Calculations on W₂NiAl₃ (R3̄m, No. 166) (-4.5% [0001] uniaxial strain) with rev-vdW-DF2 yield a density of states within about 0.2 eV of the Fermi level of 0.391 states/eV per atom, an energy relative to the unstrained cell of 38.21 meV/atom and a uniaxial stress, positive in tension of -20.30 GPa.

Calculations on cubic CaTiO₃ with PBEsol yield a volume of 11.4 Å³/atom. Experimentally, CaTiO3 (Pnma) has a volume of 11.17 Å³/atom (298 K, diffraction).

With LDA, we obtain for CdBe₂STe₂ (C222, No. 21) (remark: doubtful: it includes the strain energy of another functional's geometry) an energy of formation of -0.25 eV/atom.

With PET-OMat-S (machine-learned potential), we obtain for CuMgBi (C2/m) a volume of 24.1 Å³/atom.

Calculations on TlCdRhF₆ (P312, No. 149) with PBEsol yield an elastic constant C33 of 31.56 GPa, an elastic constant C44 of 12.28 GPa, a Poisson's ratio (Hill average) of 0.355, a longitudinal speed of sound in a polycrystal of 2.959 km/s, a transverse speed of sound in a polycrystal of 1.404 km/s and an elastic Debye temperature of 179.8 K.

With PBEsol, we obtain for CsInO2 (R-3m) an elastic constant C13 of 44.00 GPa, an elastic constant C33 of 168.2 GPa, an elastic constant C44 of 30.73 GPa, a Poisson's ratio (Hill average) of 0.296, a longitudinal speed of sound in a polycrystal of 4.661 km/s and a transverse speed of sound in a polycrystal of 2.510 km/s.

Calculations on Zn₃CoN (P4/mmm, No. 123) (under uniaxial strain of +2% in the [001] direction, other dimensions fixed) with r²SCAN yield a mean distance to the nearest neighbour of 2.124 Å, a shortest distance from Co to its first shell of neighbours of 1.850 Å and a longest distance from Co to its first shell of neighbours of 1.850 Å.

Calculations on TiPtAu (P4/nmm, No. 129) with PBEsol+DMFT yield a largest lasting moment of a d shell in the paramagnet of 0.110 μB, a largest instantaneous moment of a d shell of 1.568 μB and a mass enhancement of the quasiparticles of 1.114.